With DFT-PBEsol, we obtain for ZnHgSe2 in No. 156 a bulk modulus B0 of 56 GPa.

With DFT-PBEsol, we obtain for WNb3 in No. 123 an electrical resistivity at 300 K of 10.8 μΩ cm.

Calculations on AlBP2 in No. 160 ([11-20] axis strained uniaxially by -1%) with DFT (LDA) yield a mean atomic volume of 15.6 Å3/atom.

With PET-OMAD-S (machine-learned potential), we obtain for Ba2NBr in No. 12 a mean atomic volume of 28.5 Å3/atom.

Calculations on A15 V3Sn in Pm-3n with LAK (remark: doubtful: it includes the strain energy of another functional's geometry) yield a formation enthalpy of -0.01 eV atom⁻¹. In experiments on V3Sn (Pm-3n), the formation enthalpy is -66.9 kJ/mol (cubic, 298 K).

Calculations on Au5Sn in R32 (+2.4% uniaxial strain along [0001]) with rev-vdW-DF2 yield a density of states N(E) averaged over approximately EF ± 0.2 eV of 0.246 states/eV per atom.

With hybrid DFT (HSE06), we obtain for hexagonal gallium phosphide a theoretical direct band gap of 2.217 eV. Measurements on GaP (P63mc) find a band gap of 2.19 eV (nanostructure, film, 10 K, photoluminescence excitation).

Calculations on Li3Sb in Fm-3m with HSE06@PBE yield a theoretical E_gap of 1.20 eV. When it is measured, the band gap is 1.25 eV (β).

With DFT (LDA), we obtain for TaNbC2 in No. 164 a bulk modulus B0 of 316 GPa.

With hybrid DFT (HSE06), we obtain for rock salt strontium sulfide (at a pressure of 8 GPa) a theoretical direct band gap of 3.631 eV. Measurements on SrS (NaCl structure, Fm-3m) at ambient pressure find a smallest direct gap of 4.83 eV (2 K, at X).

Calculations on Ag3Sn in No. 221 with DFT-PBEsol yield a formation enthalpy of -0.03 eV atom⁻¹. In the lab, Ag3Sn (Pmmn) shows a formation enthalpy of -18.76 kJ/mol (298.15 K, solid-state EMF at 327-427 K).

Calculations on fluorite-type PtGa2 in No. 225 with PBEsol+SOC yield a density of states N(E) averaged over approximately EF ± 0.2 eV of 0.384 states/eV per atom and a Fermi-surface average of vF of 10.08 10⁵ m/s.

With DFT-PBE, we obtain for gray antimony (Sb) (ε_biax = +2% in the (0001) plane, all other strains zero) a lowest zone-centre optic mode frequency (negative when imaginary) of 97.17 cm^-1.

Calculations on MgZnSe2 in No. 166 (+1% (0001) biaxial strain) with DFT-PBEsol yield an elastic stiffness coefficient c33 of 126.9 GPa, an elastic stiffness coefficient c44 of 27.69 GPa, a total energy per atom referenced to zero strain of 1.560 meV atom⁻¹, an average in-plane stress (σxx + σyy)/2 (tensile > 0) of 1.400 GPa, a ν_VRH of 0.336 and a speed of sound (longitudinal, polycrystalline) of 4.419 km/s.

With DFT (r2SCAN), we obtain for fluorite cadmium fluoride in No. 225 (+1.6% (001) biaxial strain) (remark: doubtful) a hole effective mass (harmonic mean over directions) of 2.669 m₀.

Calculations on rock-salt ZrN in Fm-3m (+0.5% uniaxial strain along [110]) with DFT-PBEsol yield a density of states N(E) averaged over approximately EF ± 0.2 eV of 0.327 states/eV per atom, a Fermi-surface average of vF of 10.32 10⁵ m/s, a directionally averaged bare plasma frequency of 8.888 eV, a directionally averaged resistivity–mean free path product of 6.595 10⁻¹⁶ Ω m², a total energy per atom referenced to zero strain of 0.302 meV atom⁻¹ and a uniaxial stress σ (positive in tension) of 1.604 GPa. In the lab, ZrN (Fm-3m) shows a plasma energy of 7.66 eV (film, 295 K, Drude-Lorentz fit to published optical spectra).

With TPSS, we obtain for potassium tetrabromopalladate(II) in No. 123 a theoretical direct band gap of 1.338 eV. When K2PdBr4 (P4/mmm) is measured, the optical gap is 1.82 eV (single crystal, 8 K, optical absorption).

Calculations on w-aluminum nitride (+1.5% (0001) biaxial strain) with HSE06@PBE yield a theoretical direct band gap of 5.197 eV. In the lab, unstrained AlN (wurtzite, P63mc) shows a band gap of 6.2 eV (298 K).

Calculations on B2 ScRu in No. 221 (ε_biax = +1% in the (001) plane, all other strains zero) with DFT (r2SCAN) yield a density of states N(E) averaged over approximately EF ± 0.2 eV of 0.823 states/eV per atom, a Fermi-surface average of vF of 5.732 10⁵ m/s, a directionally averaged bare plasma frequency of 7.488 eV, an ωp (basal plane) of 7.461 eV, a ħω_p,c of 7.541 eV and a directionally averaged resistivity–mean free path product of 6.580 10⁻¹⁶ Ω m².

With DFT-PBE, we obtain for SnIn2 in Fm-3m (on the lattice of AuIn2) (remark: doubtful) a density of states N(E) averaged over approximately EF ± 0.2 eV of 0.194 states/eV per atom and a Fermi-surface average of vF of 9.197 10⁵ m/s.

With SCAN, we obtain for Rh in Fm-3m a mean atomic volume of 13.6 Å3/atom. Measurements on it find a volume of 13.75 Å³/atom (diffraction).

With DFT-PBEsol, we obtain for antiperovskite Sc3AlC a bulk modulus B0 of 106 GPa.

With DFT-PBEsol, we obtain for CuAu-ordered InGaP2 in P-4m2 a hole effective mass (harmonic mean over directions) of 0.160 m₀, a G_Hill of 40.39 GPa, a polycrystalline Young's modulus (Hill) of 102.8 GPa, an elastic stiffness coefficient c11 of 136.3 GPa and an elastic stiffness coefficient c12 of 30.97 GPa.

Calculations on fluorite-type strontium chloride (+0.5% (110) biaxial strain) with DFT-PBEsol yield a calculated density of 3.170 g/cm³, an average nearest-neighbor distance of 2.992 Å, a minimum distance from Cl to its nearest neighbors of 2.992 Å, a first-shell Cl bond distance (max.) of 3.005 Å and a lattice strain perpendicular to the (110) planes of -0.509 %. As measured, unstrained SrCl2 (Fm-3m) has a density of 3.05 g/cm³ (288 to 298 K).

With DFT-PBEsol, we obtain for TiHfCAs in P3m1 a density of states N(E) averaged over approximately EF ± 0.2 eV of 0.731 states/eV per atom, a Fermi-surface average of vF of 2.992 10⁵ m/s, a G_Hill of 26.90 GPa, a polycrystalline Young's modulus (Hill) of 76.55 GPa, an elastic stiffness coefficient c11 of 213.4 GPa and an elastic stiffness coefficient c12 of 156.2 GPa.

Calculations on SrPbTe2 in No. 123 with DFT-PBEsol (remark: doubtful: the cell and its end members may not have kept one structure) yield a ΔH_mix relative to SrTe (Fm-3m) and PbTe (Fm-3m) of 16.18 meV atom⁻¹.

Calculations on Ge3Si in No. 115 (-1.5% (001) biaxial strain) with vdW-DF-cx yield a mean atomic volume of 22.2 Å3/atom.

With DFT (r2SCAN), we obtain for gamma-CuTi-type TiAg (+1.5% (001) biaxial strain) a mean atomic volume of 17.4 Å3/atom. When unstrained TiAg (P4/mmm) is measured, the volume is 17.17 Å³/atom (diffraction).

Calculations on D022 NbAl3 in I4/mmm (+2% uniaxial strain along [110]) with WC yield a density of states N(E) averaged over approximately EF ± 0.2 eV of 0.134 states/eV per atom.

With DFT (r2SCAN), we obtain for RuTi2C2N in No. 164 (in the HfTi2C2N lattice) a density of states N(E) averaged over approximately EF ± 0.2 eV of 0.798 states/eV per atom.

With DFT-PBEsol, we obtain for Ca3PbSe4 in No. 221 a calculated density of 5.087 g/cm³, an average nearest-neighbor distance of 2.972 Å, an a of 5.944 Å, an avg. distance from Ca to its 6 NNs of 2.972 Å and an avg. distance from Pb to its 6 NNs of 2.972 Å.

With PET-OMat-S (machine-learned potential), we obtain for 2H-silicon carbide (+0.8% (0001) biaxial strain) a total energy per atom referenced to zero strain of 2.401 meV atom⁻¹ and an average in-plane stress (σxx + σyy)/2 (tensile > 0) of 4.506 GPa.